First-principles data

Within PET-MAD-S 1.6 (machine-learned potential), CuAu-I ordered In0.5Ga0.5As (space group P-4m2, #115) (remark: without LO-TO splitting) is found to have a highest-frequency Γ mode without LO–TO splitting of 239 cm^-1.
Within PET-OMat-S+D3(BJ) (machine-learned potential), tetradymite-type Sb2SeTe2 (space group R-3m) (remark: without LO-TO splitting) is found to have a highest-frequency Γ mode without LO–TO splitting of 180 cm^-1. Experimentally, it has a highest zone-centre phonon of 168 cm⁻¹ (rhombohedral tetradymite-type, 300 K, polarised micro-Raman).